First-principles data

W2MoReSe8 (P3m1) (-0.75% biaxial strain in the (10-10) plane) was studied in PBE+D3(BJ), where its computed VBM–CBM gap equals 0.00 eV. ordered Ge₀.₇₅Si₀.₂₅ (P6̄m2, hexagonal) was studied in GFN1-xTB (tight binding), where its GH equals 34.37 GPa, its Hill-averaged Young's modulus equals 89.08 GPa, its single-crystal elastic constant C11 equals 120.3 GPa, its single-crystal elastic constant C12 equals 53.96 GPa, its single-crystal elastic constant C13 equals 42.16 GPa and its single-crystal elastic constant C33 equals 136.9 GPa. Within r²SCAN, alpha′-FeCo is found to have a volume per atom of 11.4 Å^3/atom. As measured, FeCo (Pm-3m) has a volume of 11.66 Å³/atom (diffraction). Heusler FeCo₂In was studied in PBEsol, where its magnetic moment per atom equals 1.27 μB per atom. BaPb₂Sn₃O₉ (P4/mmm, tetragonal) (biaxially strained by +3% in the (001) plane) was studied in HSE06@PBE, where its computed direct gap Eg,dir equals 2.097 eV. Within LDA, Mn₅CdS (P4/mmm, tetragonal) (same cell size and shape as Mn₅CdSe) is found to have a magnetic moment per atom of 0.00 μB per atom. Within PBEsol, Ti3Nb3Al2C4 (P3m1) is found to have an electronic density of states near the Fermi level (within about 0.4 eV) of 0.328 states/eV per atom. Within MACE-MPA-0 (machine-learned potential), lanthanum sesquicarbide (La₂C₃) (I4̄3d, cubic) (ε_[111] = -0.5%, uniaxial) is found to have a volume per atom of 17.2 Å^3/atom. Experimentally, unstrained La2C3 (I-43d) has a volume of 17.14 Å³/atom (diffraction). Within GFN1-xTB (tight binding), ordered Ge₀.₆₂₅Si₀.₃₇₅ (P3m1, trigonal) (ε_[112̄0] = -2.4%, uniaxial) is found to have a volume per atom of 23.1 Å^3/atom. Within PBEsol, Zr₃Nb₂O₁₀ (C2/m, monoclinic) (ε_[100] = -2.4%, uniaxial) is found to have a lattice constant a of 11.50 angstrom, a b lattice parameter of 3.596 angstrom, a c lattice constant of 8.703 angstrom, a density ρ of 6.541 g/cm^3, a ⟨dNN⟩ of 2.137 angstrom and a distance from oxygen to the closest atom in its first coordination shell of 2.115 angstrom. Within LDA (VWN), calomel (mercury(I) chloride) (biaxially strained by +2% in the (100) plane) (remark: doubtful) is found to have a reciprocal of the direction-averaged inverse hole effective mass of 0.873 m0. TaNb₂VO₁₀ (P4̄, tetragonal) was studied in PBE (remark: doubtful: it includes the strain energy of another functional's geometry), where its E_f equals -2.58 eV per atom. Within WC, SmPdGa3 (I-4m2) is found to have a magnetic moment per atom of 1.17 μB per atom. Co₃NiSi₈ (C2/m, monoclinic) was studied in LDA, where its electronic density of states near the Fermi level (within about 0.4 eV) equals 0.266 states/eV per atom. Within HSE06@PBE, an atomically thin sheet of Al₄TeSe₂S (both in-plane lattice constants changed by +1.5%) is found to have a computed VBM–CBM gap of 2.43 eV. BaCrSb₂ (I4/mmm, tetragonal) (6 GPa) was studied in PBEsol, where its volume per atom equals 25.9 Å^3/atom. GeSb₂S₄ (I4̄m2, tetragonal) was studied in PBE, where its E_f equals -0.15 eV per atom. rock-salt zirconium mononitride was studied in revPBE, where its electronic density of states near the Fermi level (within about 0.2 eV) equals 0.328 states/eV per atom and its average band velocity magnitude at EF equals 10.28 10⁵ m/s. Ag2CuSn (P21/m) (-0.75% biaxial strain in the (010) plane) was studied in MACE-MPA-0 (machine-learned potential), where its volume per atom equals 17.7 Å^3/atom. CrFeCoCu (F-43m) was studied in PET-OMat-S (machine-learned potential), where its E_f equals 0.28 eV per atom. Within BLYP, BaSrTi2O6 (Fm-3m) (-1.5% uniaxial strain along [111]) is found to have an average electron effective mass of 0.57 m0. Within HSE06@PBE, In₂PBr (P6̄m2, hexagonal) is found to have a computed VBM–CBM gap of 1.05 eV. VTa₂NbS₈ (Pmmm, orthorhombic) (biaxially strained by -2% in the (001) plane) was studied in PBEsol, where its lattice constant a equals 3.219 angstrom, its b lattice parameter equals 8.173 angstrom, its c lattice constant equals 8.444 angstrom, its density ρ equals 5.698 g/cm^3, its ⟨dNN⟩ equals 2.356 angstrom and its distance from sulfur to the closest atom in its first coordination shell equals 2.291 angstrom. TiSi₃O₈ (P4̄m2, tetragonal) (chemically ordered, Pmm2) was studied in RPBE, where its energy relative to the ordered P4̄m2 structure equals 0.000 meV atom⁻¹. Within PBEsol, ordered WGe₀.₅Si₁.₅ (Amm2, orthorhombic) (biaxially strained by -0.75% in the (001) plane) is found to have an E_strain of 2.562 meV atom⁻¹ and an average of the two in-plane principal stresses (tension taken as positive) of -3.904 GPa. stannite CCdTS (biaxially strained by +2.4% in the (001) plane) was studied in r²SCAN, where its volume per atom equals 21.5 Å^3/atom. Within MACE-MPA-0 (machine-learned potential), Fe₃CoMn₃ (Cm, monoclinic) (biaxially strained by -1% in the (100) plane) is found to have an E_strain of 1.556 meV atom⁻¹ and an average of the two in-plane principal stresses (tension taken as positive) of -2.477 GPa. Within r²SCAN, TaNbO₅ (Pmn2₁, orthorhombic) (ε_[001] = +3%, uniaxial) is found to have a lattice constant a of 3.779 angstrom, a b lattice parameter of 3.897 angstrom, a c lattice constant of 13.37 angstrom, a density ρ of 5.967 g/cm^3, a ⟨dNN⟩ of 1.888 angstrom and a distance from oxygen to the closest atom in its first coordination shell of 1.802 angstrom. kotoite (Mg₃B₂O₆) (biaxially strained by -4.5% in the (010) plane) was studied in PET-OMat-S (machine-learned potential), where its E_strain equals 41.19 meV atom⁻¹ and its average of the two in-plane principal stresses (tension taken as positive) equals -16.07 GPa. Within GFN1-xTB (tight binding), hexagonal-diamond germanium (initial structure: lonsdaleite) is found to have a single-crystal elastic constant C44 of 26.84 GPa, a total-energy difference E − E_P63/mmc of 1.64 meV atom⁻¹, a Poisson's ratio (Voigt–Reuss–Hill average) of 0.309, an empirical-model Hv of 4.604 GPa, a vL (polycrystal) of 4.723 km s⁻¹ and a polycrystalline transverse sound velocity of 2.481 km s⁻¹. In the lab, Ge (Fd-3m) shows a Poisson's ratio of 0.28, a microindentation hardness of 7.644 GPa and a longitudinal speed of sound of 5400 m/s (low frequency). In the lab, Ge (cubic, Fd-3m) shows a transverse speed of sound of 3.207 km/s (0 K). Cd₃Br₄Cl₂ (P1̄, triclinic) ((100) in-plane biaxial strain of -3.6%, no out-of-plane cell relaxation) was studied in PBE0@PBE, where its computed VBM–CBM gap equals 4.88 eV. Within SevenNet-0 (machine-learned potential), KAg₂AsO₄ (I4̄2m, tetragonal) (ε_[110] = +1.5%, uniaxial) is found to have a volume per atom of 16.3 Å^3/atom. Experiment gives unstrained KAg2AsO4 (I-42m) a volume of 15.42 Å³/atom (293 K, diffraction).